Calculated properties

| formula | symmetry | system | method | remark | calculated bandgap [eV] | expt. |
|---|---|---|---|---|---|---|
| tetragonal zinc molybdenum oxide (ZnMo₈O₁₀) | I4₁md | - | r²SCAN | - | 0.00 | - |
| tetragonal ordered Hf₀.₈₇₅Zr₀.₁₂₅O₂ | I4̄m2 | - | HSE06 | - | 6.23 | - |
| hexagonal manganese tin germanide (Mn₃Sn₂Ge) | P6/mmm | - | r²SCAN | - | 0.00 | - |
| rhombohedral sodium indium chloride (NaInCl₃) | R3 | - | HSE06 | - | 3.44 | - |
| hexagonal lutetium beryllium germanide (LuBeGe) | P6̄m2 | - | r²SCAN | - | 0.00 | - |
| HfB2O5 | P21/c | - | r²SCAN | - | 5.01 | - |
| rhombohedral PrGeO | R3̄m | - | HSE06 | 4f levels left out | 1.00 | - |
| GaVO4 | I-4 | - | DD-r2SCANH with spin-orbit coupling | - | 7.10 | - |
| K2NiF4-type Ba₂PbO₄ | - | start: r²SCAN | GW (G₀W₀@r2SCAN) | - | 2.54 | band gap = 1.7 eV (tetragonal, powder) |
| orthorhombic AgPS | Pnma | - | HSE06 | - | 0.89 | - |
| rhombohedral Sb₈Se₃ | R3̄m | - | r2SCAN+D4 | - | 0.00 | - |
| CaBi2O4 | C2/m | - | HSE06 | - | 2.87 | - |